Computed values

La3Te2S (P-3m1), under an applied pressure of 6 GPa
functional: HSE
volume: 28 Å³ per atom

double perovskite Sr2AlTaO6 (Fm-3m), under an applied pressure of 2.5 GPa
functional: GGA-PBEsol
volume: 12 Å³ per atom

LiCuAl2Se4 (I-42m)
functional: PET-OMat-S (machine-learned potential)
volume: 23 Å³ per atom

Sc3S4 (I4/mmm), under biaxial strain of +1.6% in the (100) plane
functional: GGA-PBEsol
volume: 20 Å³ per atom

CaGa2Sb2O7 (R32)
functional: HSE
volume: 16 Å³ per atom

HgZnSe2 (Pmc21)
functional: LDA
volume: 25 Å³ per atom

FeAg2Cu (P4/mmm)
functional: HSE
volume: 15 Å³ per atom

rhombohedral Ca3SiO5 (R3m)
functional: r²SCAN
volume: 14 Å³ per atom
experiment: volume 13.10 Å³/atom (diffraction)

ICl3 (P-1), under an applied pressure of 4 GPa
functional: r2SCAN+D3(BJ)
volume: 25 Å³ per atom
experiment: ICl3 (P-1) at ambient pressure: volume 30.47 Å³/atom (diffraction)

MgZnSSe (Pmm2), under an applied pressure of 2 GPa
functional: GGA-PBEsol
volume: 22 Å³ per atom

MgY2O4 (Imma)
functional: HSE
volume: 14 Å³ per atom

TaWGeSi3 (P4mm), -0.8% biaxial strain in the (100) plane
functional: PET-MAD-S 1.6 (machine-learned potential)
volume: 14 Å³ per atom

Li3PO4 (P-43m)
functional: SCAN+rVV10
volume: 15 Å³ per atom
experiment: Li3PO4 (Pnma): volume 9.89 Å³/atom (diffraction)

Ca4Au4Bi3As (Imm2)
functional: GGA-PBEsol
volume: 25 Å³ per atom

rock-salt SrO
functional: AFQMC
volume: 17 Å³ per atom
experiment: volume 17.01 Å³/atom (diffraction)

MgScTiCSn (Pmmm), uniaxially strained by +1.5% along [010]
functional: HSE03
volume: 17 Å³ per atom